Calculated properties

DFT (PBEsol) run on KTaO3 [Pm-3m], +1.6% biaxial strain in the (001) plane, other dimensions held finished: strain energy per atom = 9.747 meV/atom, direction-averaged in-plane stress σ_ip (positive for tension) = 7.727 GPa
DFT (PBE) run on L10 MnPt, biaxially strained by +2% in the (001) plane finished: magnetic moment = 0.0 μ_B/atom
DFT (r2SCAN) run on monoclinic InGaO3 [No. 8], +1.6% uniaxial deformation along [001], cell otherwise fixed finished: calculated E_g^dir = 1.788 eV [measured: unstrained InGaO3 (β-Ga2O3 type, C2/m): band gap 3.3 eV (approximate)]
DFT (PBEsol) run on double perovskite MgLa2TiO6 finished: electron effective mass m* = 2.03 m₀
DFT (r2SCAN) run on In4PAs3 [Pmm2] finished: volume per atom = 28 Å³/atom
DFT (PBE) run on TiCoNiSi6 [I4mm], +1.5% uniaxial strain along [100] finished: volume per atom = 14 Å³/atom
DFT (PBE) run on hexagonal PtPd3 [No. 187], P = 2 GPa finished: calculated electronic band gap = 0.0 eV
DFT (PBE) run on cubic Mn3Fe3C [No. 227] finished: length of lattice vector a = 10.66 Å
rev-vdW-DF2 run on trigonal Ga2AlN2Sb [No. 156] finished: enthalpy of formation = -0.5 eV per atom
DFT (PBEsol) run on trigonal Zn2SSe [No. 156], biaxially strained by -1% in the (0001) plane finished: length of lattice vector a = 3.840 Å, c-axis lattice parameter = 25.59 Å, ρ = 4.915 g/cm3, ⟨d_NN⟩ = 2.349 Å, shortest S–neighbor distance in the first coordination shell = 2.308 Å, longest S bond length in the first coordination shell = 2.339 Å
DFT (LDA) run on Ag3Zn [R-3m] finished: ρ = 10.44 g/cm3, ⟨d_NN⟩ = 2.722 Å, length of lattice vector a = 2.827 Å, c-axis lattice parameter = 26.81 Å, ⟨d_NN⟩ (Ag site, 12-fold coordination) = 2.811 Å
optB88-vdW run on orthorhombic YScIn2N4 [No. 25], uniaxial strain ε = -0.8% along [100] finished: electron effective mass m* = 0.20 m₀
PBE+U run on BaMn3SnO9 [P-6c2] finished: largest atomic spin magnetic moment = 3.160 Bohr magnetons
LDA (VWN) run on Mn2GeB [Pmn21] finished: near-Fermi-level density of states (DOS, window half-width ≈ 0.2 eV) = 0.822 states/eV per atom, spin polarization P close to the Fermi level = -8.19 %, largest atomic spin magnetic moment = 1.617 Bohr magnetons
Stillinger-Weber (force field) run on wurtzite ZnSe [No. 186], uniaxial strain ε = +1.6% along [0001] finished: volume per atom = 23 Å³/atom [measured: unstrained ZnSe (P63mc): volume 22.39 Å³/atom (diffraction)]
DFT (PBE) run on rhombohedral SnGe2N4 [No. 160] finished: volume per atom = 11 Å³/atom
DFT (PBE) run on monoclinic MoCrSi2 [No. 4], biaxially strained by -1.6% in the (001) plane (remark: doubtful) finished: magnetic moment = 0.3 μ_B/atom
DFT (PBE) run on rhombohedral AgBiF4 [No. 166], in the unit cell of NaBiF4 finished: electron effective mass m* = 0.78 m₀
r2SCAN+D3(BJ) run on rhombohedral HfSSe [No. 160], uniaxial strain ε = -1.2% along [1-100] finished: length of lattice vector a = 3.552 Å, c-axis lattice parameter = 19.09 Å, ρ = 6.860 g/cm3, ⟨d_NN⟩ = 2.585 Å, shortest Hf–neighbor distance in the first coordination shell = 2.541 Å, longest Hf bond length in the first coordination shell = 2.683 Å
DFT (PBEsol) run on MnCoB2 [Pmn21], +1% uniaxial strain along [100] finished: longest Co bond length in the first coordination shell = 2.123 Å, average transverse strain = -0.324 %
DFT (PBEsol) run on tetragonal Ti2NbN3 [No. 139], biaxially strained by +2.4% in the (001) plane finished: near-Fermi-level density of states (DOS, window half-width ≈ 0.2 eV) = 0.450 states/eV per atom, strain energy per atom = 23.63 meV/atom, direction-averaged in-plane stress σ_ip (positive for tension) = 15.35 GPa
DFT (PBEsol) run on hexagonal InAlO3 [No. 194] finished: volume per atom = 11 Å³/atom
SevenNet-l3i5 (machine-learned potential) run on Ga3ScO6 [R3] finished: enthalpy of formation = -2.2 eV per atom
GW (G₀W₀@PBEsol) run on orthorhombic BaPbZr2O6 [No. 25], uniaxial strain ε = +1.6% along [001] finished: calculated electronic band gap = 4.4 eV
DFT (PBEsol) run on tetragonal ScInN2 [No. 123], uniaxial strain ε = +2% along [001] finished: lowest optical-branch frequency at the BZ center (negative for an imaginary mode) = 150.5 cm⁻¹
DFT (PBE) run on hexagonal Sr2YCo13B2 [No. 191] finished: enthalpy of formation = 0.0 eV per atom
PET-OMAD-S (machine-learned potential) run on tetragonal Ba2ZrTiO6 [No. 123], uniaxial strain ε = -1% along [001] finished: strain energy per atom = 1.143 meV/atom, applied uniaxial stress (σ > 0 for tension) = -2.713 GPa
r2SCAN+rVV10 run on trigonal Ge2SbGaS5 [No. 156] (remark: doubtful: the gap is so narrow that the bands may be inverted) finished: directionally averaged hole effective mass (harmonic mean) = 0.484 m₀
DFT (r2SCAN) run on rutile NbO2 [P42/mnm] finished: length of lattice vector a = 4.942 Å, c-axis lattice parameter = 2.891 Å, ρ = 5.873 g/cm3, ⟨d_NN⟩ = 2.005 Å, shortest Nb–neighbor distance in the first coordination shell = 2.005 Å, longest Nb bond length in the first coordination shell = 2.076 Å [measured: a = 4.84, c = 2.99 Å (rutile type, powder), density 5.9 g/cm³ (rutile type)]
DFT (PBEsol) run on rhombohedral In5Sb4As [No. 160], uniaxial strain ε = +1.5% along [0001] finished: near-Fermi-level density of states (DOS, window half-width ≈ 0.2 eV) = 0.034 states/eV per atom, strain energy per atom = 1.581 meV/atom, applied uniaxial stress (σ > 0 for tension) = 1.047 GPa
PET-OMAD-S (machine-learned potential) run on tetragonal Pb3S2Se [No. 139], uniaxial strain ε = +1% along [001] finished: volume per atom = 27 Å³/atom
GW (G₀W₀@PBE) run on orthorhombic Li5PS4Cl2 [No. 38] finished: calculated electronic band gap = 4.7 eV